DFT results

| compound | symmetry | case | theory | remark | result | expt. |
|---|---|---|---|---|---|---|
| B6Sb5N | P31m | - | MACE-MPA-0+D3(BJ) (machine-learned potential) | - | E_form 0.37 eV atom⁻¹ | - |
| AlB3N4 | Imm2 | at 2 GPa | PBE+D3 | - | computed Eg (direct) 3.143 eV | - |
| TiZrNi2O6 | R3 | - | r²SCAN | - | maximum local spin moment 1.663 μB | - |
| GaIr2Sb | P-6m2 | - | PET-MAD-S 1.6 (machine-learned potential) | without LO-TO splitting | highest phonon wavenumber at q = 0 (without LO–TO splitting) 189 cm⁻¹ | - |
| CSiO4 | F-43m | - | LDA | - | cell volume per atom 13.1 Å³ per atom | - |
| Y2AuAgO4 | P-6m2 | - | MACE-MPA-0 (machine-learned potential) | - | E_form -2.38 eV atom⁻¹ | - |
| ordered Hf0.25Zr0.75S2 | P-43m | - | SevenNet-0+D3(BJ) (machine-learned potential) | without LO-TO splitting | highest phonon wavenumber at q = 0 (without LO–TO splitting) 340 cm⁻¹ | - |
| MnMgF4 | P4/mmm | - | CHGNet 0.3.0 (machine-learned potential) | - | cell volume per atom 11.2 Å³ per atom | - |
| Sn2ReS6 | P-3m1 | - | rVV10 | - | cell volume per atom 21.8 Å³ per atom | - |
| BaSb2 | Pa-3 | - | PBE+D3 | - | average DOS within approximately ±0.4 eV of the Fermi level 1.216 states/eV per atom | - |
| Cu5Mo | P6322 | - | PET-MAD-S 1.6 (machine-learned potential) | - | G_VRH 51.42 GPa; Young's modulus (Voigt–Reuss–Hill average) 139.7 GPa; single-crystal elastic constant C11 261.2 GPa; single-crystal elastic constant C12 149.1 GPa; single-crystal elastic constant C13 91.33 GPa; single-crystal elastic constant C33 292.8 GPa | - |
| PbMg | Pmma | -1% strain applied along the [010] axis | PBEsol | - | cell volume per atom 25.2 Å³ per atom | - |
| trigonal Se | P3121 | - | r2SCAN+D3(BJ) | - | computed Eg (direct) 1.280 eV | smallest direct gap = 1.95 eV (at an unstated temperature) |
| Ga2In2P3As | R3m | +3% strain applied along the [0001] axis | r²SCAN | - | cell volume per atom 24.0 Å³ per atom | - |
| ReCd2C2 | Imm2 | - | PBEsol | - | cell volume per atom 18.2 Å³ per atom | - |
| SrTaP2Cl | Ima2 | +3.6% biaxial strain in the (001) plane | r²SCAN | doubtful | average DOS within approximately ±0.2 eV of the Fermi level 0.068 states/eV per atom | - |